Calculated properties

At the HSE06@PBE level, monoclinic Na2O4SiZn (space group Pc) (+2.4% equibiaxial strain in (001), other strain components zero) shows a theoretical minimum direct band gap of 5.059 eV.

At the SevenNet-0 (machine-learned potential) level, tetragonal BiO6Sr2Ti (space group P4/mmm) shows a shear modulus (VRH average) of 68.89 GPa, a VRH Young's modulus of 177.0 GPa, a C11 of 226.0 GPa, a C12 of 105.8 GPa, a C13 of 76.04 GPa and a C33 of 264.3 GPa.

At the PBE level, PdAg3Cu2Sn2 (space group Pm) (-0.5% biaxial strain in the (100) plane) shows a theoretical Eg of 0.00 eV.

According to PBE, orthorhombic AuHgPb8 (space group C222) (+3% equibiaxial strain in (010), other strain components zero) has an average nearest-neighbor distance of 3.052 Å, a shortest Hg–neighbor distance in the first coordination shell of 3.190 Å and a distance from Hg to its farthest first-shell neighbor of 3.256 Å.

According to GFN1-xTB (tight binding), rhombohedral ordered Sn0.125Ge0.75Si0.125 (space group R3m) (biaxial ε∥ = +2%, (11-20) plane) has an atomic volume of 25.6 Å^3/atom.

At the PBE level, PbGe2Te3 (space group P-3m1) (+0.5% biaxial strain in the (0001) plane) shows a strain along the (0001) plane normal of -0.412 %.

According to vdW-DF-cx, trigonal ordered Mg0.5Zn0.5Se (space group P3m1) has a bulk modulus B0 of 51 GPa.

According to PBE, ScTl3C3 (space group P63/mmc) has a bulk modulus B0 of 73 GPa.

According to rev-vdW-DF2, monoclinic Co3GeNb3Si2Sn (space group Pm) has a DOS near EF (about ±0.2 eV) of 0.853 states/eV per atom.

At the PBE level, orthorhombic InNi2Sb (space group Pmma) (uniaxial strain ε = -2% along [001]) shows an a-axis length of 5.150 Å, a b-axis length of 4.028 Å, a c lattice constant of 6.749 Å, a D_calc of 8.395 g/cm^3, an average nearest-neighbor distance of 2.590 Å and a shortest Ni–neighbor distance in the first coordination shell of 2.575 Å.

At the PBEsol level, Fe2SSe (space group P21/m) (-1% uniaxial strain along [100]) shows a theoretical Eg of 0.00 eV.

At the PBEsol level, cubic GaMn3N (space group Pm-3m) (in the ferromagnetic phase) shows an atomic volume of 10.3 Å^3/atom. In the lab, GaMn3N (Pm-3m) shows a volume of 11.85 Å³/atom (diffraction).

At the LDA level, monoclinic Pb6S5Se (space group C2/m) shows an atomic volume of 24.9 Å^3/atom.

At the PBE level, trigonal Cu6Se5Te (space group P3m1) (biaxial ε∥ = -1%, (0001) plane) shows a strain along the (0001) plane normal of 0.573 %.

According to PBEsol, tetragonal AlF4Tl (space group P4/mmm) (uniaxial strain ε = +3% along [001]) has a mean electronic dielectric constant ε∞ of 2.809.

At the PW91 level, orthorhombic Cr4LiO8Sb (space group Imm2) shows an atomic volume of 11.4 Å^3/atom.

At the PBE+D3(BJ) level, MgCdZn4O6 (space group Cm) (-2.4% uniaxial strain along [010]) shows a theoretical minimum direct band gap of 0.690 eV.

According to PBE, trigonal ordered ZnSe0.5Te0.5 (space group P3m1) has a CBM effective mass of 0.08 m₀.

According to PBE, InAlN2 (space group P3m1) (at 6 GPa) has a theoretical minimum direct band gap of 0.991 eV. Measurements on Al0.5In0.5N (alloy, wurtzite, P63mc) find an optical gap of 2.56 eV (film, sputtered on sapphire, degenerate n-type 10^20-10^21 cm-3, Burstein-Moss shifted).

According to SevenNet-l3i5 (machine-learned potential), trigonal LuO3Sc (space group P3m1) has a formation enthalpy of -3.51 eV per atom.

According to PET-OMat-S+D3(BJ) (machine-learned potential), Mg2AsI (space group R3m) has a bulk modulus B0 of 26 GPa.

At the LAK level, beta-SeSn (biaxial ε∥ = -1.5%, (010) plane) (remark: doubtful: the gap is so narrow that the bands may be inverted) shows a hole effective mass (harmonic mean over directions) of 0.112 m₀. In the lab, unstrained SeSn (orthorhombic, Pnma) shows a hole mass of 0.15 m_e (density-of-states).

At the PBE level, NiCu4Al2 (space group R3m) (+0.75% biaxial strain in the (0001) plane) shows an atomic volume of 12.9 Å^3/atom.

At the LDA level, hexagonal Se4TaV (space group P-6m2) (biaxial ε∥ = -3%, (0001) plane) shows a net spin moment of 0.08 μB/atom.